Task: estimate the rev-vdW-DF2 result for an atomically thin sheet of CrPSe4 (C2/m) (thickness 1 layer).
Answer: VBM depth below vacuum 5.38 eV

Task: estimate the r²SCAN result for the (110) surface of ScInN2 (P4/mmm) (4.6 Å film).
Answer: surface energy γ 1.08 J/m²

Q: What does TPSS give for a (100) slab of CuTe2I (P21/c) (7.9 Å thick) (remark: doubtful: it includes the strain energy of another functional's geometry)?
A: The surface energy γ is 0.51 J/m².

Q: What does MACE-MPA-0 (machine-learned potential) give for a neutral germanium-on-silicon antisite in WGeSi (I4mm) (27-atom supercell, elemental reference states)?
A: The defect formation energy is 0.59 eV.

Q: What does GGA-PBEsol give for a (001) slab of CoAl (C2/m) (15.5 Å thick)?
A: The workfunction is 4.45 eV.

Q: What does r2SCAN+rVV10 give for TiSn2Si3O12 (P2)?
A: The V/N is 14.3 A^3/atom.

Q: What does GGA-PBE give for a neutral nitrogen-site vacancy (next to 4 Ga) in Ga3AlN2P2 (P3m1) (32-atom supercell, elemental reference states) (remark: doubtful: it includes the strain energy of another functional's geometry)?
A: The defect formation energy is 1.65 eV.

Q: What does LDA give for BaSrHfSnO6 (P2/m) (remark: doubtful: it includes the strain energy of another functional's geometry)?
A: The ΔH_f is -3.23 eV atom⁻¹.

Task: estimate the PET-MAD-S 1.6 (machine-learned potential) result for BaSrBi (I4/mmm).
Answer: C44 19.05 GPa, polycrystalline Poisson's ratio ν (Hill average) 0.189, v_L (polycrystal) 2.889 km s⁻¹, v_t (polycrystal) 1.789 km s⁻¹ and Debye temperature Θ_D from the average sound velocity 169.8 K

Task: estimate the GGA-PBEsol result for 211 MAX phase V2AlC.
Answer: ΔH_f -0.58 eV atom⁻¹
Experimentally, it has a formation enthalpy of -188.3 kJ/mol (298 K, from measured equilibrium temperature).

Q: What does HSE06 give for InI (Cmcm)?
A: The calculated minimum direct band gap is 1.373 eV.

Task: estimate the SCAN result for a (11-20) slab of bromellite (BeO) (13.5 Å thick).
Answer: VBM depth below vacuum 7.74 eV

Task: estimate the PET-OMat-S (machine-learned potential) result for Ba substituting for Ca in cotunnite-type CaH2 (Pnma) (1 in 8).
Answer: energy of substitution 0.75 eV

Task: estimate the HSE06@PBE result for the (010) surface of Al3PAsSb (Cm) (4.1 Å film).
Answer: electron affinity (EA) 3.43 eV

Task: estimate the LDA result for a neutral aluminum-on-arsenic antisite (site 1 of 3) in Al2Ga2PAs3 (Pm) (cell size N_atoms = 32) (remark: doubtful: the moment doesn't fit the electron count, so bands are partly filled on this k-mesh).
Answer: total spin moment m_s of the cell 0.796 μ_B and largest local spin magnetic moment μ_spin 0.073 μ_B

Q: What does SevenNet-l3i5 (machine-learned potential) give for HfTaSi (Fmmm) (remark: without LO-TO splitting)?
A: The maximum zone-center phonon frequency (no LO-TO splitting) is 354 1/cm.

Q: What does PBE+D3(BJ) give for a (001) slab of S (Cmmm) (7.7 Å thick)?
A: The workfunction is 4.83 eV.
Experiment gives S (Fddd) a work function of 5.4 eV.

Task: estimate the PBEsol+D3(BJ) result for a (110) slab of cubic BP (6.4 Å thick).
Answer: surface energy γ 2.64 J/m²

Task: estimate the GGA-PBE result for tungsten incorporated on the hafnium sublattice (14-fold site) in Hf5Sb4 (P63/mcm) (1 in every 20 substituted).
Answer: DOS within ~0.4 eV of E_F 0.620 states/eV per atom

Task: estimate the HSE06 result for nitrogen incorporated on the oxygen sublattice (next to 1 Hf and 2 Ti) in HfGeZrTiO8 (Pm) (x_N = 6.25%) (remark: doubtful).
Answer: calculated maximum gap around the Fermi energy 2.411 eV

Q: What does GGA-PBEsol give for silicon incorporated on the nitrogen sublattice in w-InN (-1.5% (0001) epitaxial strain, dopant fraction 1/18) (remark: doubtful: the moment doesn't fit the electron count, so bands are partly filled on this k-mesh)?
A: The calculated energy gap between occupied and unoccupied states is 0.000 eV.

Q: What does MACE-MPA-0+D3(BJ) (machine-learned potential) give for Bi4Sb2Te9 (C2/m)?
A: The V/N is 33.2 A^3/atom.

Task: estimate the GGA-PBE result for neutral interstitial silicon in Si4GeC3 (P-43m) (cell size N_atoms = 32).
Answer: largest host-atom relaxation distance 1.559 Å

Task: estimate the GGA-PBE result for a (100) slab of HfNbO4 (Pmmn) (5.4 Å thick).
Answer: surface energy γ 1.22 J/m²